| Formula | Space group | Case | Functional | Remark | Result | measured |
|---|---|---|---|---|---|---|
| Si2GeSn | P-4m2, No. 115 | biaxially strained by -2% in the (001) plane | MS2 | - | mean atomic volume 24 Å³ per atom | - |
| Fe4SeTe3 | P4mm, No. 99 | -3% axial strain in the [100] direction | PBE+D3(BJ) | - | theoretical electronic band gap 0.0 eV | - |
| ZrPdSi2 | Pmc21 | - | PBEsol | - | D_calc 6.593 g/cm3; mean nearest-neighbour distance 2.559 Å; a-axis lattice constant 2.974 Å; unit-cell edge length b 7.048 Å; unit-cell edge length c 6.099 Å; mean Pd-site bond distance (CN = 6) 2.536 Å | - |
| TlScS2 | P63/mmc, No. 194 | - | GW (G0W0@PBEsol) | - | theoretical E_g (direct) 2.922 eV | - |
| ZrPbO3 | Amm2, No. 38 | - | HSE06@PBE | - | theoretical electronic band gap 3.7 eV | - |
| KSbCuO3 | Imm2, No. 44 | - | PBE | - | E_f -0.8 eV per atom | - |
| KNb2VO8 | Pmmn | - | PBE+U | - | E_f -2.8 eV per atom | - |
| WSeTe | - | ultrathin sheet | PBEsol | - | theoretical electronic band gap 1.5 eV | - |
| tetragonal SiS2 | I-42d | - | SevenNet-l3i5 (machine-learned potential) | without LO-TO splitting | highest phonon wavenumber at q = 0 (without LO–TO splitting) 504 cm⁻¹ | SiS2 (bulk chain structure of edge-sharing tetrahedra, Ibam): highest zone-centre phonon 630 cm⁻¹ (Raman) |
| Cs2Pb2I3Br3 | Pmm2 | - | HSE06@PBE | - | theoretical E_g (direct) 1.903 eV | Cs2Pb2I3Br3 (alloy, Pnma): band gap 2.17 eV (film, 295 K, optical absorption) |
| MgZn5O6 | P3m1 | - | vdW-DF | - | theoretical E_g (direct) 1.375 eV | - |
| 4H-SiC | - | pressure: 6 GPa | HSE06+D3(BJ) | - | theoretical E_g (direct) 4.425 eV | SiC (cubic, F-43m) at ambient pressure: smallest direct gap 6.0 eV (300 K) |
| In4SrBaSb4 | P-3m1, No. 164 | - | PBE | - | E_f -0.5 eV per atom | - |
| Ge2InSbTe5 | P3m1 | +1.6% uniaxial strain along [1-100], other dimensions held | r2SCAN | - | theoretical electronic band gap 0.0 eV | - |
| GeSn2N4 | P21/m | +1% biaxial strain in the (001) plane | PBE | - | a-axis lattice constant 8.713 Å; unit-cell edge length b 3.377 Å; unit-cell edge length c 8.653 Å; D_calc 5.501 g/cm3; mean nearest-neighbour distance 1.945 Å; shortest bond length from N to its first coordination sphere 1.849 Å | - |
| GeSi3O8 | Cmmm, No. 65 | biaxially strained by -0.8% in the (001) plane | PBEsol | - | CBM effective mass 0.43 m0 | - |